According to LDA+SOC, orthorhombic B4N3As in Amm2, no. 38 (remark: doubtful: it includes the strain energy of another functional's geometry) has a formation energy from the elements of -0.41 eV/atom. At the HSE06 level, tetragonal ordered Sr0.5Ca0.5Zr0.5Ti0.5O3 in P-42c, no. 112 shows a calculated minimum direct band gap of 4.446 eV. According to MACE-MPA-0 (machine-learned potential), cubic K2MgSiO4 in F-43m, no. 216 has a lowest zone-center optical phonon frequency (negative if imaginary) of -161.8 1/cm. At the PBEsol level, tetragonal ordered Ba0.5Sr0.5Bi3 in P4/mmm, no. 123 (-2% uniaxial strain along [100]) shows a volume of 31.8 Å^3/atom. According to SevenNet-l3i5 (machine-learned potential), YCu2Lu in Fm-3m has a polycrystalline P-wave velocity of 3.643 km/s, a vt (polycrystal) of 1.769 km/s and a Debye temperature derived from elastic moduli of 217.2 K. According to PBE+D4, trigonal InGa3Al2N6 in P3m1, no. 156 (+2.25% biaxial strain in the (0001) plane) has a reciprocal of the direction-averaged inverse hole effective mass of 0.704 mₑ. According to PBEsol, epsilon-FeSi in P213 has a polycrystalline P-wave velocity of 8.211 km/s, a vt (polycrystal) of 4.786 km/s and a Debye temperature derived from elastic moduli of 717.4 K. Measurements on it find a Debye temperature of 680 K (single crystal, from elastic constants, from measured low-temperature elastic constants). At the SevenNet-0 (machine-learned potential) level, monoclinic Sn6S5Se in P2/m, no. 10 shows a formation energy from the elements of -0.41 eV/atom. At the PBE level, orthorhombic TiTaO4 in Pmn21, no. 31 (+2% biaxial strain in the (100) plane) shows a volume of 11.8 Å^3/atom. At the r²SCAN+rVV10 level, MgSnO2 in P4/nmm (remark: doubtful: it includes the strain energy of another functional's geometry) shows a formation energy from the elements of -2.01 eV/atom. According to r2SCAN, Ni in Fm-3m has a volume of 10.5 Å^3/atom. Experimentally, it has a volume of 10.94 Å³/atom (293 K, diffraction). At the PBE+D3(BJ) level, Hf2SSe2Te in P3m1 (at 2 GPa) shows an electronic density of states near the Fermi level (within about 0.2 eV) of 0.215 states/eV per atom. According to PBEsol, KCs3BrICl2 in P4/mmm (+4.5% shear strain between [001] and [100]) has an E(ε) − E(0) of 0.957 meV per atom and a shearing stress of 0.153 GPa. According to PW91, rhombohedral CdMn4S5 in R-3m, no. 166 (+0.75% biaxial strain in the (0001) plane) has an electronic density of states near the Fermi level (within about 0.2 eV) of 0.445 states/eV per atom, a spin polarization P close to the Fermi level of -11.76 % and a maximum local spin moment of 4.239 Bohr magnetons. According to PET-MAD-S 1.6 (machine-learned potential), cubic ZrNbN2 in Fd-3m, no. 227 has a volume of 11.5 Å^3/atom. At the PBE level, orthorhombic Ca2CdGeO5 in Pmm2, no. 25 (+4.5% shear strain between [100] and [001]) shows a mean nearest-neighbour (NN) spacing of 1.990 Å, a shortest bond length from Cd to its first coordination sphere of 2.104 Å and a longest Cd–neighbour distance in the first coordination sphere of 2.176 Å. According to PET-OMat-S (machine-learned potential), cubic Na3TaS4 in I-43m, no. 217 has a volume of 23.5 Å^3/atom. According to PET-OMAD-S (machine-learned potential), orthorhombic GeS (remark: doubtful: it includes the strain energy of another functional's geometry) has a formation energy from the elements of -0.31 eV/atom. Measurements on it find a formation enthalpy of -69 kJ/mol (298 K). At the PET-MAD-S 1.6 (machine-learned potential) level, Ga4Al2N3Sb3 in Cm shows a volume of 18.3 Å^3/atom. At the PBE level, monoclinic PtPdIr2Si4 in Pm, no. 6 shows an average Ir-site bond length (10 nearest neighbors) of 2.644 Å. At the BLYP level, cubic SrHfO3 in Pm-3m, no. 221 (at 6 GPa) shows a me* of 0.49 mₑ. According to revPBE, MgSiNSb in P3m1 (-2% uniaxial strain along [0001]) has a lowest zone-center optical phonon frequency (negative if imaginary) of 123.2 1/cm. At the MEAM (force field) level, orthorhombic Mn3Co4Ni in Amm2, no. 38 shows a lowest zone-center optical phonon frequency (negative if imaginary) of 128.6 1/cm. At the PBE level, monoclinic ordered Zn3Ga0.5Al1.5O6 in Cm, no. 8 shows a formation energy from the elements of -1.92 eV/atom. At the PBE+D3 level, rhombohedral ordered In0.25Al0.75P0.5As0.5 in R3m, no. 160 (at 4 GPa) shows a me* of 0.33 mₑ. According to PBEsol, trigonal SrCa2F6 in P-3m1, no. 164 (-3.6% biaxial strain in the (0001) plane) has an E(ε) − E(0) of 15.43 meV per atom and a mean in-plane stress σ∥ (positive = tensile) of -5.031 GPa. According to rVV10, VSnS4 in P2/m (+3% biaxial strain in the (100) plane) has an electronic density of states near the Fermi level (within about 0.2 eV) of 0.508 states/eV per atom, a spin polarization P close to the Fermi level of 56.77 % and a maximum local spin moment of 0.839 Bohr magnetons. According to PBEsol, ferroelectric NaNO2 (-1.6% uniaxial strain along [001]) has a longest O–neighbour distance in the first coordination sphere of 1.266 Å and an average transverse strain of 0.335 %. At the PBEsol level, orthorhombic ZrW3Si4 in Pmm2, no. 25 shows a mass per unit volume of 10.23 g/cm3, an a of 3.088 Å and a W-site bond distance averaged over the first neighbor shell of 2.789 Å. According to PBE, rhombohedral ordered Ga0.5Al0.5As0.5Sb0.5 in R3m, no. 160 has a bulk modulus B of 54 GPa. According to PBE, monoclinic ordered Hf0.25Ti0.75Si0.5Ge0.5 in Pm, no. 6 has a volume of 16.3 Å^3/atom. At the PBE level, monoclinic TiRuCN in Cm, no. 8 shows an electronic density of states near the Fermi level (within about 0.4 eV) of 0.359 states/eV per atom.